DFT results

According to PBEsol, MgZn3Se2Te2 (space group Cm, No. 8) has a V/N of 26.1 A^3/atom. According to PBEsol, PdNi2Al (space group P4/mmm, No. 123) has a V/N of 12.1 A^3/atom. According to PBEsol, W2RuCuAl8 (space group P312, No. 149) has a V/N of 14.6 A^3/atom. According to PET-MAD-S 1.6 (machine-learned potential), RuPb2 (space group I4/mcm, No. 140) (pressurized to 3 GPa) has a V/N of 21.4 A^3/atom. According to rev-vdW-DF2, Re2S2TeSe (space group Imm2, No. 44) has a V/N of 20.4 A^3/atom. According to r2SCAN, InTaSe4 (space group P2/c, No. 13) (uniaxial strain ∥ [100]: +2%) has a V/N of 25.2 A^3/atom. At the PBEsol level, HgZnC4N4S4 (space group I-4, No. 82) shows a V/N of 20.9 A^3/atom. Experimentally, it has a volume of 19.51 Å³/atom (293 K, diffraction). At the PET-OMat-S (machine-learned potential) level, CdZn3Se3Te (space group Pmm2, No. 25) shows a V/N of 26.6 A^3/atom. According to SCAN+rVV10, ZnInGaSnN4 (space group Pm) has a V/N of 13.4 A^3/atom. At the HISS level, Ta5Ni2 (space group I4/mmm, No. 139) shows a V/N of 15.9 A^3/atom. At the PET-OMat-S (machine-learned potential) level, NbMoPt6 (space group P-6m2, No. 187) shows a V/N of 15.7 A^3/atom. At the r2SCAN-L level, RuPt (space group P4/mmm) shows a V/N of 14.7 A^3/atom. According to PBEsol, C2V3Mo (space group P-3m1, No. 164) has a V/N of 11.0 A^3/atom. According to LDA, CsKH2I4 (space group I422, No. 97) (pressurized to 2 GPa) has a V/N of 30.8 A^3/atom. According to EAM (force field), Ti2TaMo3 (space group Cmmm, No. 65) has a V/N of 16.5 A^3/atom. At the SevenNet-0 (machine-learned potential) level, Ag2PbSnS2Se2 (space group C2) shows a V/N of 27.0 A^3/atom.